Calculated properties

## filled skutterudite Fe4PrP12
AM05 results
volume: 13.5 Å³ per atom
measured: volume = 14.03 Å³/atom (diffraction)

## o-Ni4B3
rVV10 results
volume: 8.5 Å³ per atom
measured: volume = 8.36 Å³/atom (diffraction)